Calculated properties

## NbReS₂Se₂ (space group R3m), +1% biaxial strain parallel to (0001)
revTPSS results
remark: doubtful: the average over energy may be far from the value at the Fermi level itself, and can even change the other way
density of states within about 0.2 eV of the Fermi energy: 0.647 states/eV per atom

## EuLu2O4 (space group Pnma)
PBE+U results
cell parameter a: 10.00 angstrom
unit-cell edge length b: 3.336 angstrom
unit cell dimension c: 11.76 angstrom
expt.: a = 9.965 Å (powder X-ray diffraction, on the paper's own axes)

## Cs4HgCdTe2 (space group R-3m), -1% biaxial strain in the (0001) plane
DFT-PBE results
strain along the (0001) plane normal: 0.515 %

## Ag2Li2Cl3Br (space group Pmm2)
MACE-MPA-0 (machine-learned potential) results
average volume per atom: 20.8 Å3/atom

## MgSnN2 (space group P3m1)
DFT-PBE results
remark: doubtful
second-order elastic constant C44: 48.58 GPa
Voigt-Reuss-Hill Poisson ratio ν_VRH: 0.287
longitudinal wave speed cL in a polycrystal: 6.197 km s⁻¹
polycrystalline transverse sound velocity: 3.387 km s⁻¹
elastic Debye temperature θD: 461.1 K

## SnCl₂, nanosheet, using the PbCl₂ cell parameters
DFT-PBE results
CBM depth below vacuum: 4.46 eV

## WMoSe₃Te (space group P3m1), -4.5% strain along the [11̄00] axis, no transverse cell relaxation
SevenNet-l3i5+D3(BJ) (machine-learned potential) results
E_strain: 17.11 meV per atom
uniaxial normal stress (compression negative): -5.929 GPa

## TiSiC₂ (space group P6₃mc), at 12 gigapascals
HSEsol results
calculated Eg: 1.53 eV